At the MACE-MPA-0 (machine-learned potential) level, ZrAl in P4/mmm (-1.6% uniaxial strain along [001]) shows an energy relative to the unstrained cell of 2.150 meV/atom and a uniaxial stress, positive in tension of -2.221 GPa.
At the GGA-PBEsol level, Au1 In2 Sb1 in F4̄3m, cubic shows a volume of 23.5 Å³/atom.
At the GGA-PBEsol level, Al3BSb2As2 in Pmm2 shows an energy of formation of 0.02 eV/atom.
According to LDA, zinc-blende SnC in F-43m has a mean electron mass of 0.09 m_e.
According to GGA-PBE, Li2HfWS6 in R3 has an energy of formation of -0.93 eV/atom.
At the r²SCAN level, Ga1 N6 Sc5 in P6̄m2, hexagonal shows a density of 3.996 g/cm³, a mean distance to the nearest neighbour of 2.126 Å, a lattice constant a of 3.681 Å, a lattice constant c of 13.40 Å and a mean distance from the Sc site to its 4 nearest neighbours of 2.149 Å.
At the HSE06@PBE level, a two-dimensional structure of Ge1 Sb2 Se4 (-0.75% in-plane biaxial strain) shows a computed smallest direct gap of 0.799 eV.
According to LDA, Pt1 S4 Sn1 in P3m1, trigonal (+1.6% (0001) biaxial strain) has a mean electron mass of 0.53 m_e.
According to r²SCAN, H1 Ni1 Ta1 in Amm2, orthorhombic has a density of states within about 0.2 eV of the Fermi level of 0.677 states/eV per atom and a mean Fermi velocity of 4.337 10⁵ m/s.
According to GLLB-SC, a two-dimensional structure of Hf2 S3 Se3 Zr1 has a computed band gap of 1.47 eV.
According to GGA-PBE, HfZr3O8 in Amm2 has an energy of formation of -3.45 eV/atom.
At the GGA-PBE level, ordered Ge₀.₂₅Si₀.₇₅ in P3m1, trigonal ([0001] axis strained by +1.6%, remaining dimensions unchanged) shows an energy relative to the unstrained cell of 3.153 meV/atom and a uniaxial stress, positive in tension of 2.937 GPa.
At the GGA-PBEsol level, ordered Mg₀.₅Cd₀.₅S in R3m, rhombohedral (remark: without LO-TO splitting) shows a top optical phonon of 335 cm-1.
According to PBE+D3(BJ), ordered In₀.₅Ga₀.₅AlO₃ in R3, rhombohedral (+2.4% (0001) biaxial strain) has a computed band gap of 2.63 eV.
According to AM05, O4 Sc1 Ta1 in C2/m, monoclinic has a computed smallest direct gap of 4.097 eV.
According to PET-MAD-S 1.6 (machine-learned potential), ordered Hg₀.₅Zn₀.₅Se in P3m1, trigonal (P3m1 atomic arrangement with 38% mixed pairs) has a shear modulus (Hill average) of 19.41 GPa, a Young's modulus (Hill average) of 51.80 GPa, an elastic constant C11 of 75.13 GPa, an elastic constant C12 of 39.70 GPa, an elastic constant C13 of 35.21 GPa and an elastic constant C33 of 101.3 GPa.
According to Stillinger-Weber (force field), ordered Hg₀.₅Zn₀.₅S in Cm, monoclinic (ε_[010] = +1.5%, uniaxial) has an energy relative to the unstrained cell of 1.353 meV/atom and a uniaxial stress, positive in tension of 1.261 GPa.
At the rSCAN level, a two-dimensional structure of ordered Hf₀.₅Ti₀.₅STe₀.₂₅Se₀.₇₅ (remark: doubtful) shows an ionization energy of 5.68 eV.
According to GGA-PBE, Mg1 O3 Ti1 in R3m, rhombohedral (remark: doubtful: the cell isn't fully relaxed) has a volume of 12.0 Å³/atom. Experimentally, Mg1 O3 Ti1 (R-3) has a volume of 10.25 Å³/atom (diffraction).
According to MACE-MPA-0 (machine-learned potential), Al2 Au1 Hf3 Ti3 in Amm2, orthorhombic has a shear modulus (Hill average) of 40.75 GPa and a Young's modulus (Hill average) of 110.2 GPa.
According to r2SCAN+rVV10, a two-dimensional structure of ordered MoS₀.₅Se₁.₅ (remark: doubtful) has an electron affinity of 4.25 eV.
According to SevenNet-0 (machine-learned potential), C1 Ca1 N2 in R3̄m, rhombohedral (-0.5% (0001) biaxial strain) has a volume of 14.8 Å³/atom. In the lab, unstrained C1 Ca1 N2 (R-3m) shows a volume of 14.54 Å³/atom (diffraction).
At the PBE+U level, Eu2 Ge4 Sn3 in Cmce, orthorhombic shows a lattice constant a of 6.637 Å, a lattice constant b of 15.91 Å and a lattice constant c of 8.819 Å.
According to PBE+D3, a two-dimensional structure of Bi3 S3 Sb1 Te3 (-1% in-plane biaxial strain) has a hole mass (harmonic mean over directions) of 0.326 m_e.